r²SCANh predicts that Ge7MoTe16 in C2 has a ΔHf of 0.0 eV per atom.
DFT-r2SCAN gives K3Cu2Br6 in I4/mmm a ΔHf of -1.3 eV per atom.
DFT-r2SCAN predicts that Pb3TiO5 in P21/m has a ΔHf of -2.0 eV per atom.
r²SCANh gives Ba3SrTi4O12 in I4mm a ΔHf of -3.4 eV per atom.
DFT-r2SCAN gives Ca2LaAg3 in Cmmm a ΔHf of -0.3 eV per atom.
DFT-r2SCAN gives MgInGaO4 in R3m a ΔHf of -2.3 eV per atom.
DFT-r2SCAN gives Ba2BiInS5 in Cmc21 a ΔHf of -1.5 eV per atom.
DFT-r2SCAN predicts that CuGaCr4S8 in F-43m has a ΔHf of -1.0 eV per atom.
DFT-r2SCAN predicts that Gd2CoGe2 in C2/m has a ΔHf of -0.7 eV per atom.
r²SCAN+rVV10 predicts that LiSbSe2 in I41/amd has a ΔHf of -0.7 eV per atom.
DFT-r2SCAN gives Zr3SnO8 in P1 (no spin) a ΔHf of -3.2 eV per atom.
r²SCAN+rVV10 predicts that AgCd2AlS4 in I-42m has a ΔHf of -0.8 eV per atom.
DFT-r2SCAN predicts that MoAlGe in F222 has a ΔHf of -0.2 eV per atom.
r²SCAN+rVV10 gives lead(IV) sulfide in I4/mcm a ΔHf of -0.4 eV per atom.
DFT-HSE06 gives Ag16BiAl7B8O32 in I-4 a ΔHf of -1.6 eV per atom.
HSEsol predicts that Hg3Cd8GeS12 in P1 has a ΔHf of -0.5 eV per atom.
DFT-r2SCAN predicts that Bi4Te5S in R-3m has a ΔHf of -0.3 eV per atom.
DFT-r2SCAN gives NaYSe2 in R-3m a ΔHf of -2.0 eV per atom.
r²SCAN+rVV10 predicts that calcium orthotellurate in R-3 has a ΔHf of -2.7 eV per atom.
HSE06+D3 gives CsTaB2O6 in Pmn21 a ΔHf of -2.7 eV per atom.
r²SCAN+rVV10 predicts that MgGeBr4 in R-3m has a ΔHf of -1.1 eV per atom.
DFT-r2SCAN gives BiCd2O2(AsO4) in Cmc21 a ΔHf of -1.4 eV per atom.
r²SCANh gives ScAl31C16Se8S8 in P1 a ΔHf of -0.7 eV per atom.
When Bi3Se4 (R-3m) is measured, the formation enthalpy is -204.5 kJ/mol, or -0.3028 eV/atom (powder, 298 K, EMF of concentration cells). rev-vdW-DF2 predicts that Bi3Se4 in R-3m has a ΔHf of -0.3 eV per atom.
DFT-r2SCAN gives SrPbLa8Si6O26 in P3 a ΔHf of -3.5 eV per atom.
r²SCAN+rVV10 gives HgCdS2 in P-4m2 a ΔHf of -0.5 eV per atom.
DFT-r2SCAN predicts that Ag2TeS3 in Cc has a ΔHf of -0.1 eV per atom.
r²SCAN+rVV10 predicts that cesium cadmium nitrite in R3 has a ΔHf of -0.8 eV per atom.
DFT-r2SCAN predicts that 6H-perovskite Ba3ZnSb2O9 has a ΔHf of -2.3 eV per atom.
DFT-HSE06 predicts that ScAlCO in R-3m has a ΔHf of -1.8 eV per atom.
r²SCAN+rVV10 gives In17RhSe27 in P1 a ΔHf of -0.7 eV per atom.
DFT-r2SCAN gives FeNb4Se8 in P63/mmc a ΔHf of -1.0 eV per atom.